Computed values

Crystal & Space group & Theory & Remark & ω_max(Γ) [cm^-1] & lab value \\
\hline
In1 P1 Si2 & Pmn21 & r²SCAN+rVV10 & without LO-TO splitting & 497 & - \\
ZnMo3Se4 (zinc molybdenum selenide) & P1 & r²SCANh & without LO-TO splitting & 323 & - \\
CaCl2 (calcium chloride) & Fm-3m & PBE0 & without LO-TO splitting & 192 & - \\
As1 Be1 Ga1 Te1 & Pna21 & r²SCAN+rVV10 & without LO-TO splitting & 550 & - \\
MgAl4Te7 (magnesium aluminum telluride) & C2 & HSEsol & without LO-TO splitting & 347 & - \\
LiBTe2 & I-42d & hybrid DFT (HSE06) & without LO-TO splitting & 564 & - \\
PbZrO3 (lead zirconate) & R-3 & r²SCANh & without LO-TO splitting & 667 & - \\
ScNb3O6 & P6322 & DFT (r2SCAN) & without LO-TO splitting & 711 & - \\
AlVO4 (aluminum vanadate) & C2/m & r²SCANh & without LO-TO splitting & 1008 & - \\
As4 Hg1 Si2 Zn1 & I-4 & HSEsol & without LO-TO splitting & 414 & - \\
Hf3 K2 O8 & P-1 & r²SCAN0 & without LO-TO splitting & 1004 & - \\
CuBe3GaO5 (copper beryllium gallium oxide) & R3m & DFT (r2SCAN) & without LO-TO splitting & 997 & - \\
IrTa3O9 (iridium tantalum oxide) & P6322 & r²SCANh & without LO-TO splitting & 1004 & - \\
La2MgO4 (lanthanum magnesium oxide) & Pbcm & DFT (r2SCAN) & without LO-TO splitting & 613 & - \\
YMg5Al9C10 (yttrium magnesium aluminum carbide) & P1 & r²SCANh & without LO-TO splitting & 760 & - \\
LaNb3O6 (lanthanum niobium oxide) & P6322 & r²SCANh & without LO-TO splitting & 716 & - \\
F8 K4 Nb3 O8 Ta1 & P2/c & r²SCANh & without LO-TO splitting & 896 & - \\
LiCaBr3Cl2 & Ima2 & HSEsol & without LO-TO splitting & 384 & - \\
Ti16O31 (titanium oxide) & Cm & PBEsol+U & without LO-TO splitting & 861 & - \\
Ba1 Ga1 Mg1 Na1 Se4 & I-4 & DFT (r2SCAN) & without LO-TO splitting & 299 & - \\
B8 Hf3 O24 Si1 Sr4 & R-3 & DFT (r2SCAN) & without LO-TO splitting & 1405 & - \\
NaCu3Ti2O6 & C2/m & r²SCAN+U & without LO-TO splitting & 744 & - \\
B4 Cu4 Se7 Te1 & P1 & hybrid DFT (HSE06) & without LO-TO splitting & 635 & - \\
CaCrP2O7 & P-1 & PBEsol+U & without LO-TO splitting & 1145 & - \\
TiGe2O6 & Pnnm & DFT (r2SCAN) & without LO-TO splitting & 836 & - \\
Al1 Ca1 Mg1 Na1 S4 & Pc & DFT (r2SCAN) & without LO-TO splitting & 464 & - \\
O29 Sc6 Si10 & C2 & DFT (r2SCAN) & without LO-TO splitting & 1200 & - \\
B6 Fe4 O13 & I-42m & r²SCAN+U & without LO-TO splitting & 1085 & - \\
B3 Lu1 O6 & Ibam & DFT (r2SCAN) & without LO-TO splitting & 1429 & - \\
SrAl2O4 (strontium aluminate) & C2 & DFT (r2SCAN) & without LO-TO splitting & 923 & - \\
HfTi2O6 (hafnium titanium oxide) & Pbcn & hybrid DFT (HSE06) & without LO-TO splitting & 900 & - \\
Ba2NiUO6 & Fm-3m & r²SCAN+U & without LO-TO splitting & 739 & highest zone-centre phonon 743 cm⁻¹ (powder, Raman) \\